DFT results

crystal & space group & case & functional & remark & result & measured \\
\hline
In$_{5}$AlN$_{6}$ (10-10) surface & P31m & film thickness 10.4 Å & PW91 & doubtful: it includes the strain energy of another functional's geometry & specific surface energy 1.41 J m⁻² & - \\
Ti4CrWN6 & C2/m & - & PET-OMat-S (machine-learned potential) & - & average volume per atom 9.6 Å³ per atom & - \\
FeB-type TiSi & Pnma & (001) surface, 7.4 Å film & DFT (r2SCAN) & - & workfunction 4.11 eV & - \\
α-CaF$_{2}$ & - & - & GW (G0W0 from PBE) & - & computed band gap E$_{g}$ 10.39 eV & band gap 12.0 eV (fluorite) \\
ordered Sc$_{0.5}$Al$_{0.5}$N (110) surface & P4/mmm & film thickness 10.7 Å & WC & doubtful: it includes the strain energy of another functional's geometry & specific surface energy 1.09 J m⁻² & - \\
NiWO4 & P2/c & - & LAK & - & total magnetic moment per atom 0.33 μB/atom & - \\
WTi$_{5}$C$_{6}$ (100) surface & C2/m & film thickness 12.8 Å & SevenNet-l3i5 (machine-learned potential) & - & specific surface energy 1.83 J m⁻² & - \\
Hf$_{2}$ZrCN$_{2}$ (10-10) surface & P-3m1 & film thickness 5.6 Å & r2SCAN+rVV10 & doubtful: it includes the strain energy of another functional's geometry & specific surface energy 3.16 J m⁻² & - \\
Ti4CdAlC2 & P-6m2 & neutral Cd vacancy, 32-atom cell & DFT-PBE & - & average DOS within approximately ±0.4 eV of the Fermi level 0.547 states/eV per atom & - \\
rock-salt TaC & Fm-3m & O substituting for C, 1 in 16 & DFT-PBEsol & doubtful & substitutional energy -2.35 eV & - \\
YSc$_{3}$Cu$_{4}$ & Im-3m & - & DFT (r2SCAN) & - & average volume per atom 17.9 Å³ per atom & - \\
PdNiSi2 & Pmc21 & (010) surface, 11.7 Å film & DFT (r2SCAN) & - & average DOS within approximately ±0.2 eV of the Fermi level 0.441 states/eV per atom & - \\
γ-In$_{2}$S$_{3}$ & - & sheet, 3-layer stack & vdW-DF-cx & - & computed lowest direct bandgap 0.785 eV & bulk In2S3 (β, I41/amd): smallest direct gap 2.0 eV (300 K, optical) \\
ordered TiSi$_{0.5}$Ge$_{0.5}$ & Pmmm & Ga incorporated on the Si sublattice, doped with 12.5% gallium & DFT-PBEsol & - & average DOS within approximately ±0.4 eV of the Fermi level 0.631 states/eV per atom & - \\
cubic PdSe$_{2}$ (010) surface & - & film thickness 12.5 Å & optB86b-vdW & - & workfunction 5.11 eV & PdSe2 (puckered pentagonal layered, Pbca): work function 4.88 eV (film, 20 layers, Kelvin probe force microscopy) \\
MnP-type CrP (001) surface & - & film thickness 11.8 Å & WC & doubtful & average DOS within approximately ±0.2 eV of the Fermi level 1.008 states/eV per atom & - \\